According to DFT (r2SCAN), trigonal SrFe2O6 in #162 (remark: not the ground state) has a mass per unit volume of 4.422 g/cm3, an average nearest-neighbour interatomic distance of 1.909 angstrom, a cell length a of 4.862 angstrom, a unit cell dimension c of 5.417 angstrom and an average Fe-site bond length (6 nearest neighbors) of 1.835 angstrom.

According to PET-OMat-S (machine-learned potential), tetragonal TaGaAl2 in #139 has an atomic volume of 16.0 Å3/atom.

At the MS0 level, tetragonal copper thiophosphate in #121 shows a ΔEf of -0.25 eV atom⁻¹.

According to DFT (PBEsol), tetragonal BeGaAlSe4 in #82 (ε_biax = -1.6% in the (001) plane) has a softest optical mode frequency at q = 0 (negative if unstable) of 90.55 1/cm.

When unstrained SiC (3-layer polytype, F-43m) is measured, the highest zone-centre phonon is 795 cm⁻¹ (Raman). According to DFT (PBEsol), 2H-SiC in P63mc (+4.5% shear strain between [1-100] and [0001]) (remark: without LO-TO splitting) has a highest-frequency Γ mode without LO–TO splitting of 826 1/cm.

At the PET-OMat-S (machine-learned potential) level, perovskite lanthanum lutetium oxide (+2% [100] uniaxial strain) shows an atomic volume of 14.8 Å3/atom.

According to hybrid DFT (HSE06), orthorhombic Ti3MoIr2 in #65 (ε_biax = -1% in the (001) plane) has a softest optical mode frequency at q = 0 (negative if unstable) of 117.8 1/cm.

At the hybrid DFT (HSE06) level, hexagonal BaAlInO4 in #173 shows a calculated band gap of 4.06 eV.